First-principles data

crystal	space group	system	method	remark	mean atomic volume [Å^3/atom]	experiment
NaRuF6	R-3	+1% biaxial strain in the (0001) plane	r2SCAN	doubtful: two programs disagree under PBEsol	14.7	-
ZnMgSrN2	I4mm, #107	-	PBEsol	-	15.9	-
GaAu2Y3	P4/mmm, #123	-	rMS-RPBEl	-	23.2	-
IrCrTa2	P4/mmm, #123	under an applied pressure of 16 GPa	r2SCAN	-	14.5	-
ordered ZnS0.8Te0.2	R3m, #160	under an applied pressure of 1.5 GPa	Stillinger-Weber (force field)	-	21.5	-
Pd2CuV	I-4m2, #119	-	HSE06	-	14.2	-
ordered AlAs0.8Sb0.2	R3m, #160	-	LDA	-	23.5	-
AlSc2O	P63/mmc, #194	-	PBEsol	-	15.3	-
AgAlSn	F-43m	-	r2SCAN+rVV10	-	21.6	-
In4Sn2SeS	I-4	-	BEEF-vdW	-	34.5	-
WTaS3Se	P3m1, #156	-	SCAN+rVV10	-	19.4	-
tetragonal zircon BVO	-	-	optB88-vdW	-	15.0	volume = 14.63 Å³/atom (diffraction)
GaB3P3Sb	Cm, #8	-	HSE06	-	15.1	-
HgCaBaF6	Imm2, #44	-	TM	-	15.7	-
Ni2ReTi3	P4/mmm, #123	uniaxial [100] strain of +3%	HSE06	-	14.1	-
Ga2Au2ScBa	P-3m1, #164	-	HSE06	-	23.3	-
Zn2SiO4	Pbam	-	PET-MAD-S 1.6+D3(BJ) (machine-learned potential)	-	9.0	Zn2SiO4 (R-3): volume = 12.52 Å³/atom (diffraction)
AlSn3Cu2	Fmm2	-1.2% uniaxial strain along [010]	BEEF-vdW	-	20.2	-
Ta4Mo5	P-3m1	-	PBEsol	-	16.2	-
ZnAs	Pbca	-2.4% uniaxial strain along [010]	PBEsol	-	18.8	unstrained ZnAs (Pbca): volume = 19.46 Å³/atom (100 K, diffraction)
MgSbO2F	P21/m, #11	uniaxial [001] strain of -1%	LDA	-	12.7	-
ordered W0.25Mo0.75	Cmmm, #65	-	EAM (force field)	-	15.7	-
TaV2C	Cmcm	-	SevenNet-l3i5 (machine-learned potential)	-	11.7	-
AlGaN2	Pmc21	-	vdW-DF3-opt2	-	11.1	-